Computed values

Formula; Symmetry; Case; Functional; Remark; Result; measured
Pd2NCl; P-4m2; lattice fixed to that of Pt2NCl; DFT-PBEsol; -; "average nearest-neighbour interatomic distance 2.120 Å; mean distance between the palladium site and the 2 closest atoms 2.000 Å"; -
Sc3InN4; C2/m; under biaxial strain of -2% in the (001) plane; DFT-PBE; -; "a 10.47 Å; b 3.174 Å; c-axis lattice parameter 5.657 Å; crystallographic density D_x 5.472 g cm⁻³; average nearest-neighbour interatomic distance 2.222 Å; shortest N–neighbor distance in the first coordination shell 2.199 Å"; -
InS; -; sheet, uniaxial strain of -1.6% in the sheet plane, transverse to the shortest primitive vector; PET-OMAD-S+D3(BJ) (machine-learned potential); -; "strain energy 1.389 meV/atom; uniaxial stress as force per unit width (positive for tension) -0.874 N/m"; -
NbCo2; Fd-3m; -; DFT (LDA); -; density of states within about 0.2 eV of the Fermi energy 1.496 states/eV per atom; -
GaAl2N3; P3m1; -; mBJ; -; theoretical E_g 3.8 eV; GaAl2N3 (alloy, P63mc): band gap = 4.87 eV (film, optical transmittance and reflectance)
Rb6TiCrO7; Pc; -; PBE+U; -; "a 6.935 Å; b 9.650 Å; c-axis lattice parameter 11.81 Å; interaxial angle β in the conventional cell 124.0 deg"; -
WMoS3Te; P21/m; -; r²SCAN+rVV10; without LO-TO splitting; maximum zone-center phonon frequency (no LO-TO splitting) 434 cm^-1; -
La2LuAlO6; R-3; -; DFT (LDA); -; static dielectric constant κ 32; -